{"formula": "BaBi2Pd", "sg": "P4/nmm", "xc": "DFT-r2SCAN", "V/N [Å³/atom]": 32.1}
{"formula": "CaN2Nb", "sg": "R-3m", "xc": "DFT-r2SCAN", "V/N [Å³/atom]": 12.1}
{"formula": "HgNaP", "sg": "P63mc", "xc": "DFT-r2SCAN", "V/N [Å³/atom]": 23.1}
{"formula": "As8Cu3Nd4", "sg": "P-42m", "xc": "DFT-r2SCAN", "V/N [Å³/atom]": 21.0}
{"formula": "CaIn2Sn2", "sg": "Cmmm", "xc": "DFT-PBE", "V/N [Å³/atom]": 27.2}
{"formula": "B2MoNi", "sg": "Pnma", "xc": "DFT-r2SCAN", "V/N [Å³/atom]": 9.1}
{"formula": "P2Pt", "sg": "Pnnm", "experiment": "P2Pt (Pa-3): volume = 15.40 Å³/atom (diffraction)", "xc": "DFT-r2SCAN", "V/N [Å³/atom]": 16.1}
{"formula": "Bi2Na3Y", "sg": "P-3m1", "xc": "DFT-r2SCAN", "V/N [Å³/atom]": 27.9}
{"formula": "Ga2ISr2", "sg": "P63/mmc", "xc": "r²SCAN+rVV10", "V/N [Å³/atom]": 30.2}
{"formula": "ordered K0.5Li1.5Au", "sg": "P4/nmm", "case": "treated as non-magnetic", "xc": "DFT-r2SCAN", "V/N [Å³/atom]": 26.3}
{"formula": "CsSnBr3", "sg": "Imma", "xc": "r²SCAN+rVV10", "V/N [Å³/atom]": 38.2}
{"formula": "LaSi2Y2", "sg": "Cmmm", "xc": "DFT-r2SCAN", "V/N [Å³/atom]": 25.7}